- HfPtSe4 (P2/m), +1.6% biaxial strain in the (100) plane: PBE+D3(BJ) ΔE vs. the undeformed cell 3.850 meV atom⁻¹, half-trace of the in-plane stress tensor (compression negative) 1.775 GPa
- LuPO4 (I41/amd), using the LaPO4 cell parameters: DFT-PBE (remark: without LO-TO splitting) highest phonon wavenumber at q = 0 (without LO–TO splitting) 906 1/cm
- SrSn2 (P4332): DFT-r2SCAN (remark: doubtful: it includes the strain energy of another functional's geometry) formation energy per atom -0.45 eV per atom
- ZrSiO4 (F-43m): DFT-PBE (remark: doubtful) theoretical VBM–CBM gap 4.88 eV [expt.: ZrSiO4 (body-centred tetragonal, I41/amd): band gap = 6.5 eV (approximate experimental value)]
- HfGeTi2O8 (P422): DFT-PBEsol ρ 6.721 g/cm3, average nearest-neighbor distance 1.918 Å, cell length a 4.932 Å, unit-cell edge length c 4.824 Å, average distance from the Ge site to its 8 nearest neighbors 2.093 Å
- ZnTiCo6C2 (P4/mmm): DFT-PBEsol formation energy per atom -0.18 eV per atom
- simple cubic Sn: DFT-PBEsol avg. Fermi velocity vF 13.44 10⁵ m/s
- MoCo2 (Fd-3m): EAM (force field) G_Hill 70.09 GPa, VRH Young's modulus 185.7 GPa, c11 247.9 GPa, c12 140.2 GPa, c44 83.63 GPa, Voigt-Reuss-Hill Poisson ratio ν_VRH 0.324
- MoTi2NbN4 (P2/m): DFT-r2SCAN (remark: doubtful: it includes the strain energy of another functional's geometry) formation energy per atom -1.30 eV per atom
- ScGaAl2N4 (P-42m): PET-OMAD-S (machine-learned potential) bulk modulus 176 GPa
- BeSiAs2 (P-6m2): rev-vdW-DF2 (remark: doubtful) average nearest-neighbor distance 2.388 Å, cell length a 4.136 Å, unit-cell edge length c 4.850 Å, average distance from the As site to its 3 nearest neighbors 2.388 Å
- Ba4Cu2P3Cl3 (C2/m): SevenNet-l3i5 (machine-learned potential) (remark: doubtful: it relaxed to a cell whose proportions differ from the given one's by over 8%) G_Hill 9.87 GPa, VRH Young's modulus 25.19 GPa
- MgScGaSnN4 (Pm), +2.4% biaxial strain in the (100) plane: HSE06+D3(BJ)-ATM theoretical minimum direct band gap 2.306 eV
- YScSn (I4/mmm): PET-OMat-S (machine-learned potential) bulk modulus 61 GPa
- AuCu2AsS4 (P-42m): MS2 electronic density of states near the Fermi level (within about 0.2 eV) 0.328 states/eV per atom
- InGaAlP3 (Cm): GFN1-xTB (tight binding) V/N 23.1 Å³/atom
- alpha-quartz SiO2: DFT-PBE lowest optical-branch frequency at the BZ center (negative for an imaginary mode) 113.6 1/cm, orientationally averaged electronic relative permittivity εr,∞ 2.435 [expt.: electronic permittivity = 2.4 (α-quartz)]
- BiInSeTe2, 2D sheet: DFT-PBE (remark: doubtful) IP 5.56 eV
- TiTa (Pm-3m): rev-vdW-DF2 V/N 17.2 Å³/atom
- AlIn2GaAs2Bi2 (Pmm2): DFT (LDA) bulk modulus 52 GPa
- CoAl2O4 (Fd-3m), +2.4% biaxial strain in the (001) plane: DFT-PBEsol theoretical VBM–CBM gap 0.79 eV [expt.: CoAl2O4 (Fd-3m): band gap = 3.9 eV (powder, nanostructure, diffuse reflectance)]
- Ag2CuSn (Pmm2), [010] axis strained uniaxially by +1%: DFT-PBEsol electronic density of states near the Fermi level (within about 0.2 eV) 0.259 states/eV per atom, ΔE vs. the undeformed cell 0.453 meV atom⁻¹, axial stress under uniaxial loading (tensile positive) 0.727 GPa
- TiMo (Pm-3m): DFT-PBEsol V/N 15.3 Å³/atom
- antiperovskite Fe3NiN: BLYP density of states at the Fermi energy 0.911 states/eV per atom, electron spin polarization in an energy window around EF -57.19 %, largest local magnetic moment (spin contribution) 2.292 Bohr magnetons
- ZrSnSe4, 2D sheet: DFT (LDA) work function 5.98 eV
- InGa2AlS6 (R3): DFT-PBEsol theoretical VBM–CBM gap 0.97 eV
- GaTaO4 (Cmc21), under biaxial strain of +2% in the (010) plane, other dimensions fixed: DFT-PBE (remark: doubtful) hole eff. mass (directional harmonic avg.) 1.524 m_e
- half-Heusler MgAuSn: PET-OMAD-S (machine-learned potential) V/N 22.0 Å³/atom [expt.: volume = 21.95 Å³/atom (diffraction)]
- wurtzite CdS (P63mc): AM05 V/N 25.1 Å³/atom [expt.: volume = 25.12 Å³/atom (diffraction)]
- Pb2HfTiO6 (Pmm2): DFT-PBEsol theoretical VBM–CBM gap 2.33 eV
- La4Sb3 (I-43d), -2.4% uniaxial strain along [111]: DFT-PBE V/N 32.4 Å³/atom [expt.: unstrained La4Sb3 (I-43d): volume = 31.89 Å³/atom (diffraction)]
- ZnCdSi2O6 (Cm): PBE+D3 theoretical VBM–CBM gap 1.41 eV